{"compound": "rhombohedral lithium magnesium hafnium oxide (Li₆MgHfO₆)", "space_group": "R3", "method": "r2SCAN", "density [g/cc]": 4.27, "energy above the convex hull of competing phases [meV atom⁻¹]": 55, "E_coh per atom [eV per atom]": 4.99}
{"compound": "MgZr3N4", "space_group": "Pm-3m", "system": "face: (4 1 0)", "method": "r2SCAN", "average surface energy of the equilibrium crystal shape [J m-2]": 1.51, "dominant facet family's share of the equilibrium crystal shape (ECS) area [%]": 100, "flatness of the Wulff construction": 1, "elongation of the equilibrium crystal shape": 1, "particle sphericity from the Wulff construction": 0.81, "energy of formation of a 5 nm nanocrystal [eV per atom]": -1.649}
{"compound": "monoclinic GdBiV₅O₁₄(AsO₄)", "space_group": "C2", "method": "r2SCAN", "remark": "the magnetic order is undecided", "maximum local magnetic moment [μB]": 6.89, "magnetic polarization J [T]": 0.21, "energy change from FM to the most stable non-FM ordering [meV per magnetic atom]": 0.0}
{"compound": "Ni3Ga3Ge2", "space_group": "R3m", "method": "r2SCAN", "density [g/cc]": 7.78, "energy above the convex hull of competing phases [meV atom⁻¹]": 46, "density of states at the Fermi level [per eV per atom]": 0.29}
{"compound": "Sr5O2(AsO4)2", "space_group": "P21", "system": "(010) surface", "method": "r2SCAN", "remark": "perhaps lowered by a distortion", "surface energy [J m-2]": 0.60}
{"compound": "rhombohedral niobium gold carbide (Nb₂AuC)", "space_group": "R3̄m", "method": "a search for other structures (r2SCAN, from learned potentials' guesses)", "energy difference E(lowest other structure found) − E(crystal) [meV atom⁻¹]": -47}
{"compound": "trigonal intermetallic Co₂Al₃", "space_group": "P3̄m1", "method": "r2SCAN", "remark": "the magnetic order is undecided", "net magnetic moment μ [Bohr magnetons per atom]": 0.21}
{"compound": "hexagonal manganese indium nitride (Mn₂InN)", "space_group": "P6₃/mmc", "system": "V_In× center, In-rich conditions", "method": "r2SCAN", "defect formation enthalpy ΔH_f [eV]": 0.37}
{"compound": "hexagonal intermetallic HfIr₃", "space_group": "P6₃/mmc", "experiment": "HfIr3 (Pm-3m): volume 15.23 Å³/atom (diffraction)", "method": "r2SCAN", "volume per atom [Å³ per atom]": 15.3}
{"compound": "orthorhombic Sc₅O₂N₃", "space_group": "Immm", "method": "r2SCAN", "G-modulus [GPa]": 149, "Young modulus [GPa]": 359}
{"compound": "AlZr2Te2", "space_group": "I4/mmm", "method": "r2SCAN+rVV10", "density [g/cc]": 6.50, "energy above the convex hull of competing phases [meV atom⁻¹]": 263, "E_coh per atom [eV per atom]": 4.82, "density of states at the Fermi level [per eV per atom]": 0.81}
{"compound": "monoclinic LiSb₃O₈", "space_group": "P2₁/c", "experiment": "volume 11.20 Å³/atom (diffraction)", "method": "HSE06", "volume per atom [Å³ per atom]": 11.3}
{"compound": "cubic intermetallic Hf₂W₃Al", "space_group": "P4̄3m", "method": "r2SCAN", "net magnetic moment μ [Bohr magnetons per atom]": 0.00}
{"compound": "HfSiO4", "space_group": "I41/amd", "experiment": "Young's modulus 297 GPa (powder, nanoindentation)", "method": "r2SCAN+rVV10", "G-modulus [GPa]": 116, "Young modulus [GPa]": 299}
{"compound": "trigonal calcium magnesium cadmium phosphide (Ca₂Mg₃CdP₄)", "space_group": "P3̄m1", "method": "r2SCAN", "bulk modulus B_0 [GPa]": 62}
{"compound": "tetragonal cesium yttrium oxide (CsY₁₀O₁₀)", "space_group": "P4/nmm", "method": "r2SCAN+rVV10", "formation energy per atom [eV per atom]": -3.04}
{"compound": "RaHfN2", "space_group": "Pna21", "method": "r2SCANh", "calculated band gap [eV]": 2.61}
{"compound": "Sc3TeS", "space_group": "P21/m", "system": "(10-2) surface", "method": "r2SCAN", "surface energy [J m-2]": 0.93}
{"compound": "Ba2GaAs2F", "space_group": "Ibam", "method": "HSE06+D3", "net magnetic moment μ [Bohr magnetons per atom]": 0.00}
{"compound": "FeAlV2O8", "space_group": "C2/m", "method": "r2SCAN+U", "G-modulus [GPa]": 65, "Young modulus [GPa]": 164}
{"compound": "monoclinic palladium boride (Pd₃B)", "space_group": "P2₁/c", "system": "spin polarisation off", "experiment": "Pd3B (Pnma): density 10.925 g/cm³ (X-ray)", "method": "r2SCAN", "density [g/cc]": 10.29, "E_coh per atom [eV per atom]": 4.87, "density of states at the Fermi level [per eV per atom]": 0.326}
{"compound": "Pb2InTe2I", "space_group": "Cmcm", "method": "r2SCAN", "bulk modulus B_0 [GPa]": 18}
{"compound": "HfNbSi2SbSe", "space_group": "P4/nmm", "method": "r2SCAN", "volume per atom [Å³ per atom]": 18.2}
{"compound": "Ca8MgCd3As4Te6", "space_group": "P-3m1", "method": "r2SCAN+rVV10", "volume per atom [Å³ per atom]": 28.1}
{"compound": "rhombohedral LaBN₂", "space_group": "R3̄c", "method": "r2SCAN", "G-modulus [GPa]": 55, "Young modulus [GPa]": 147}
{"compound": "orthorhombic ZrGeSi", "space_group": "Cmcm", "method": "r2SCAN", "density [g/cc]": 6.06, "energy above the convex hull of competing phases [meV atom⁻¹]": 24, "E_coh per atom [eV per atom]": 5.37, "density of states at the Fermi level [per eV per atom]": 0.22}
{"compound": "cubic Be₄Al₆O₁₂S", "space_group": "I4̄3m", "method": "HSE06", "calculated smallest direct gap [eV]": 5.53}
{"compound": "BaW2O7", "space_group": "P-3", "method": "r2SCAN+rVV10", "volume per atom [Å³ per atom]": 14.8}
{"compound": "monoclinic cesium potassium molybdenum oxide (Cs₂K₅Mo₃O₁₃)", "space_group": "P2/c", "method": "r2SCAN+U", "density [g/cc]": 3.32, "energy above the convex hull of competing phases [meV atom⁻¹]": 63}
{"compound": "tetragonal Li₂Mg₁₀N₃F₁₃", "space_group": "I4/mmm", "method": "r2SCAN+rVV10", "formation energy per atom [eV per atom]": -2.94}
{"compound": "rhombohedral cesium neodymium telluride (CsNdTe₂)", "space_group": "R3̄m", "method": "DD-r2SCANH", "remark": "4f levels left out", "calculated band gap [eV]": 2.43}
{"compound": "rhombohedral Y₂Sc₂O₄(OH)₂Se", "space_group": "R3̄m", "method": "G0W0 with spin-orbit coupling", "calculated band gap [eV]": 3.12}